{"formula": "wurtzite InP", "sg": "P63mc", "case": "-0.8% uniaxial strain along [11-20]", "xc": "HSE06", "average volume per atom [A^3/atom]": 25.6, "experiment": "unstrained InP (F-43m): volume = 25.03 Å³/atom (diffraction)"}
{"formula": "CdGa4P4S", "sg": "R3m", "xc": "LDA", "directionally averaged hole effective mass (harmonic mean) [m_e]": 0.199}
{"formula": "ordered CdSe0.6Te0.4", "sg": "Imm2", "xc": "SOGGA11-X", "theoretical direct gap E_g,dir [eV]": 2.651, "experiment": "CdSe0.6Te0.4 (hexagonal, P63mc): band gap = 1.55 eV (film, optical absorption)"}
{"formula": "ordered Mg0.6Hg0.4Se", "sg": "R3m", "xc": "r2SCAN", "average volume per atom [A^3/atom]": 27.6}